Calculated properties

With PET-OMAD-S (machine-learned potential), we obtain for Sc4PtAg3 (P4/mmm) (remark: without LO-TO splitting) a highest zone-center phonon of 253 cm⁻¹.
Calculations on Li<sub>2</sub>HgSiS<sub>2</sub>Se<sub>2</sub> (Fmm2) with PBEsol yield a volume of 21.9 Å³ per atom.
With PBEsol, we obtain for LiRhS<sub>2</sub> (R-3m) a density of 4.678 g/cm³, a mean distance to the nearest neighbour of 2.434 Å, a lattice constant a of 3.549 Å, a lattice constant c of 16.98 Å and a mean distance from the Li site to its 6 nearest neighbours of 2.624 Å.
Calculations on CsSrP (P4/nmm) with mBEEF yield a hole mass (harmonic mean over directions) of 1.202 m_e.
With r2SCAN, we obtain for RhPdIn<sub>2</sub> (Pm-3m) a volume of 16.9 Å³ per atom.
Calculations on Y<sub>8</sub>FeSb<sub>3</sub>Te<sub>4</sub> (R-3m) with r2SCAN yield a calculated band gap of 0.00 eV.
Calculations on BST50 (P4mm) ((001)-plane biaxial strain: +1.6%) with rigid-ion Morse (force field) yield a volume of 12.6 Å³ per atom.
Calculations on C<sub>7</sub>H<sub>10</sub>N<sub>2</sub>O<sub>2</sub> (P-1) (at a pressure of 2 GPa) with rVV10 yield a lowest optical phonon at the zone centre (negative if imaginary) of 77.75 cm⁻¹.
With AM05, we obtain for Hf<sub>4</sub>Ta<sub>4</sub>MnRu<sub>7</sub> (P-43m) a calculated band gap of 0.00 eV.
With WC, we obtain for manganese aluminum (Pm-3m) (uniaxial strain ε = +1.5% along [111]) a calculated band gap of 0.00 eV.
With PBEsol, we obtain for In<sub>4</sub>SiS<sub>4</sub> (Cc) a volume of 24.4 Å³ per atom.
With LDA, we obtain for La<sub>2</sub>FeScSe<sub>6</sub> (Fm-3m) (at a pressure of 1 GPa) a density of states within about 0.2 eV of the Fermi level of 0.574 states/eV per atom, a spin polarisation near the Fermi level of -81.47 % and a largest spin moment on one atom of 0.846 μB.
Calculations on BaPtCdGa<sub>2</sub> (I-4m2) (uniaxial strain ε = -0.75% along [110]) with SCAN yield a density of states within about 0.2 eV of the Fermi level of 0.605 states/eV per atom.
Calculations on C2Br6Se (P21/m) (at 3 GPa) with evGW0@r²SCAN yield a calculated smallest direct gap of 2.099 eV.
With HSE06, we obtain for sodium hexafluoroiridate(IV) (P-31m) ((0001) in-plane biaxial strain of +1%, no out-of-plane cell relaxation) a calculated band gap of 2.08 eV.
With LDA, we obtain for CaCuO2 (P4/mmm) a formation energy of -2.26 eV per atom.
With r2SCAN, we obtain for ZrNi<sub>8</sub> (I4/mmm) (magnetic ordering: ferromagnetic) a density of states within about 0.4 eV of the Fermi level of 0.964 states/eV per atom, a spin polarisation near the Fermi level of -62.88 % and a largest spin moment on one atom of 0.507 μB.
With PBEsol, we obtain for MgPb3S4 (C2/m) (+2% biaxial strain in the (001) plane, other dimensions held) a calculated smallest direct gap of 1.158 eV.
Calculations on TiVF<sub>6</sub> (I4/mmm) with r2SCAN yield a density of 2.980 g/cm³, a mean distance to the nearest neighbour of 1.911 Å, a lattice constant a of 5.513 Å, a lattice constant c of 7.804 Å and a mean distance from the Ti site to its 6 nearest neighbours of 1.898 Å.
With PBEsol+SOC, we obtain for Na<sub>4</sub>UO<sub>5</sub> (I4/m) (uniaxially strained by +2.25% along [001], zero transverse strain) a calculated band gap of 1.84 eV.
Calculations on C<sub>8</sub>H<sub>4</sub>P<sub>2</sub> (P2<sub>1</sub>/c) with HSE06+BSE yield a binding energy of the lowest direct exciton of 0.807 eV and an energy of the lowest bright exciton of 2.130 eV.
With PET-OMat-S (machine-learned potential), we obtain for RuCuAl (Imma) a shear modulus (Hill average) of 80.71 GPa, a Young's modulus (Hill average) of 208.7 GPa, a Poisson's ratio (Hill average) of 0.293, a longitudinal speed of sound in a polycrystal of 5.848 km/s, a transverse speed of sound in a polycrystal of 3.164 km/s and an elastic Debye temperature of 445.4 K.
With r²SCAN+rVV10, we obtain for In5GaSe6 (Cm) (+2% biaxial strain in the (001) plane) a calculated band gap of 0.48 eV.
With MS1, we obtain for VPt2Se3Te3 (Cm) a density of states within about 0.2 eV of the Fermi level of 0.325 states/eV per atom, a spin polarisation near the Fermi level of 20.09 % and a largest spin moment on one atom of 1.833 μB.
Calculations on Ti<sub>4</sub>RuFe<sub>3</sub> (I4/mmm) (I4/mmm site ordering, fraction of unlike pairs = 42%) with MS-PBEl (remark: doubtful: it includes the strain energy of another functional's geometry) yield an energy relative to the P4/mmm order of 3.187 meV/atom.
Calculations on C<sub>18</sub>H<sub>14</sub>O<sub>2</sub>Te<sub>2</sub> (P-1) with LDA (remark: doubtful: it includes the strain energy of another functional's geometry) yield a formation energy of 0.03 eV per atom.
Calculations on AgCuAu<sub>2</sub>Sn<sub>2</sub> (Immm) (uniaxial strain ε = +1% along [100]) with PET-OMat-S (machine-learned potential) yield a volume of 19.9 Å³ per atom.
Calculations on C<sub>16</sub>H<sub>6</sub>N<sub>4</sub>O<sub>4</sub> (P2<sub>1</sub>) with r²SCAN+D3(BJ) yield a longest distance from O to its first shell of neighbours of 1.227 Å.
With EAM (force field), we obtain for CoPt<sub>3</sub>Ni<sub>4</sub> (P4/mmm) a bulk modulus of 194 GPa.
With PBEsol, we obtain for Cs<sub>2</sub>MgI<sub>4</sub> (P2<sub>1</sub>/m) a density of 4.000 g/cm³, a mean distance to the nearest neighbour of 3.024 Å, a lattice constant a of 7.888 Å, a lattice constant b of 8.248 Å, a lattice constant c of 10.82 Å and a β of the conventional cell of 109.8 °.
With HSE06+D3, we obtain for C<sub>18</sub>H<sub>8</sub>N<sub>4</sub>O<sub>2</sub> (C2/m) (at a pressure of 4 GPa) a volume of 8.5 Å³ per atom. Experiment gives C18H8N4O2 (C2/m) at ambient pressure a volume of 10.04 Å³/atom (296 K, diffraction).
With PBEsol, we obtain for PbVS<sub>3</sub> (Cmc2<sub>1</sub>) a volume of 22.5 Å³ per atom.